Crystal, Symmetry, Case, Functional, Remark, Result, experiment
AsB2In4N4P, Cm, fixed Ga4B2N4AsP cell, TASK, -, calculated smallest direct gap 0.748 eV, -
AsRhSe, P213, at 10 GPa, HSE12s, -, volume 16 Å³/atom, -
hexagonal Na3P, P63/mmc, -, LDA, -, volume 22 Å³/atom, "volume 23.32 Å³/atom (165 K, diffraction)"
Au2Ba3PtSb3, R32, fixed Ba3PtAu2As3 cell, HSE06, -, density of states within about 0.2 eV of the Fermi level 0.151 states/eV per atom, -
zincblende nickel mononitride, -, -, HSE06, without LO-TO splitting, highest zone-center phonon 560 cm-1, -
Au2LiNaPb2Te4, P2, -1% uniaxial deformation along [100], r2SCAN, -, volume 31 Å³/atom, -
hcp Pb, P63/mmc, started as C2/m, PBEsol, -, calculated band gap 0.0 eV, "Pb (phase not stated): band gap 0 eV (a metal, no gap)"
Br2H5N, Imm2, -, PET-MAD-S 1.6+D3(BJ) (machine-learned potential), -, formation energy -0.6 eV/atom, -
INSn, P4/nmm, -, vdW-DF2, -, lowest optical phonon at the zone centre (negative if imaginary) -47.54 cm⁻¹, -
LaRu2B2, I4/mmm, -, PBEsol+DMFT, -, largest lasting moment of a d shell in the paramagnet 0.073 μB; largest instantaneous moment of a d shell 1.485 μB; mass enhancement of the quasiparticles 1.071, -
CuAl2O4, Fd-3m, -, r2SCAN, -, lattice constant a 8.072 Å; mean distance to the nearest neighbour 1.914 Å; mean distance from Al to its 6 nearest neighbours 1.909 Å, a = 8.06 Å (spinel structure)
Cu4MoRh, F-43m, -, r2SCAN, -, density 10.16 g/cm³; mean distance to the nearest neighbour 2.490 Å; lattice constant a 6.665 Å; mean distance from the Mo site to its 16 nearest neighbours 2.794 Å, -
beryllium peroxide, Pa-3, +2% equibiaxial strain in (001), AM05, without LO-TO splitting, highest zone-center phonon 936 cm-1, -
IrTi, Cmcm, fixed VIr cell, r2SCAN, -, density of states within about 0.2 eV of the Fermi level 0.725 states/eV per atom, -
BiHfNi, F-43m, +3% equibiaxial strain in (110), SevenNet-0 (machine-learned potential), -, lowest optical phonon at the zone centre (negative if imaginary) 109.0 cm⁻¹, -
InBP2, Pmc21, -, r2SCAN, -, formation energy -0.1 eV/atom, -
CdIn2Mg2Zn, P-4m2, -, PBEsol, doubtful: the cell and its end members may not have kept one structure, energy of mixing from MgZnIn and MgCdIn in the F-43m structure -1.290 meV/atom, -
BNbO4, F-43m, -, SOGGA11, -, bulk modulus 134 GPa, -
AuMg2N, R-3m, -, LDA, -, density of states within about 0.2 eV of the Fermi level 0.180 states/eV per atom; mean Fermi velocity 5.601 10⁵ m/s, -
rhodium(III) bromide, C2/m, -, HSE06, -, calculated smallest direct gap 2.638 eV, -
CCl2La2, P-3m1, fixed Gd2CCl2 cell, LDA, doubtful: the gap is so narrow that the bands may be crossed or inverted, calculated band gap 0.1 eV, -
BeCd2MgTe4, P-42m, -, DD-r2SCANH, -, calculated smallest direct gap 2.731 eV, -
IrMgMoRu, F-43m, fixed MgTaRuIr cell, PBEsol, -, lowest optical phonon at the zone centre (negative if imaginary) 121.5 cm⁻¹, -
Al5As3Sb2, Imm2, +3% biaxial strain in the (001) plane, LDA, -, calculated band gap 0.8 eV, -